YBr3 in R-3, no. 148 by HISS => theoretical band-gap energy 5.6 eV
ZnCuScMg in F-43m, no. 216, Mg_Cu^{0} center, 32-atom cell, chemical potentials of the pure elements by SOGGA (remark: doubtful: it includes the strain energy of another functional's geometry) => formation energy E_f 0.4 eV
LiH2N, Ni_Li center in a sheet, Ni doping level: 8.33% by LDA (remark: doubtful) => ionization potential (IP) 4.1 eV
MgCa2O3 (001) in Immm, no. 71, d_slab = 9.8 Å by r²SCAN => ionization potential (IP) 3.5 eV
CoAuK2O4 (010) in Amm2, no. 38, d_slab = 6.6 Å by HSE06 => largest local spin magnetic moment μ_spin 1.743 μB
RhIr4 (110) in I4/m, no. 87, d_slab = 8.5 Å by PBEsol => density of electronic states g(E) within roughly 0.2 eV on either side of the Fermi level 1.379 states/eV per atom
NaTePO5 in P-1, no. 2, N_O center (site 5 of 5), substitution level 1/20 by HSE06 => theoretical largest gap near EF 2.827 eV, theoretical energy gap between occupied and unoccupied states 2.105 eV, net spin magnetic moment per cell 1 μB, largest local spin magnetic moment μ_spin 0.547 μB; vs experimental value: undoped NaTePO5 (P-1): band gap 3.83 eV (powder, 298 K, UV-vis-NIR diffuse reflectance)
kotulskite (PdTe) in P63/mmc, (11-20) surface, 12.5 Å film by PBEsol => surface energy γ 0.6 J/m^2